Computed values

- rhombohedral PbSn4S5 (space group R-3m): rSCAN (remark: doubtful: it includes the strain energy of another functional's geometry) formation energy from the elements -0.45 eV per atom
- monoclinic ordered Ba0.5Sr0.25Ca0.25Se (space group P2/m): r2SCAN mean bond length between the Se site and its 6 nearest neighbours 3.193 angstrom
- tetragonal Al4AsSe3 (space group I4/mmm): HSE06 (remark: without LO-TO splitting) highest optical phonon frequency at Γ 235 1/cm
- orthorhombic Ba2PbF6 (space group Immm): MS-B86bl theoretical bandgap energy 5.31 eV
- tetragonal strontium molybdate: PET-OMAD-S (machine-learned potential) G_VRH 32.41 GPa, VRH Young's modulus 84.10 GPa, elastic tensor component C11 116.0 GPa, elastic tensor component C12 60.29 GPa, elastic tensor component C13 43.89 GPa, elastic tensor component C33 100.2 GPa [measured: shear modulus = 36.37 GPa (298 K, Hill average from single-crystal elastic constants, ultrasonic pulse), Young's modulus = 87 GPa, C11 = 119 GPa (ultrasound velocities), C12 = 62 GPa (ultrasound velocities), C13 = 48 GPa (ultrasound velocities), C33 = 104.19 GPa (single crystal)]
- tetragonal zirconium germanate (ZrGeO4) (space group I41/amd), -0.5% (001) biaxial strain: PBEsol (remark: without LO-TO splitting) highest optical phonon frequency at Γ 890 1/cm [measured: unstrained ZrGeO4 (I41/a): highest zone-centre phonon = 802 cm⁻¹ (powder, Raman spectroscopy)]
- trigonal Ag2HfP2 (space group P-3m1): HSE06 (remark: without LO-TO splitting) highest optical phonon frequency at Γ 301 1/cm
- trigonal tin monoselenide (SnSe) (space group P3m1), -2.4% (0001) biaxial strain: LAK (remark: doubtful: the gap is so narrow that the bands may be crossed or inverted) theoretical Eg (direct) 1.600 eV [measured: unstrained SnSe (orthorhombic, Pnma): smallest direct gap = 1.2 eV (300 K)]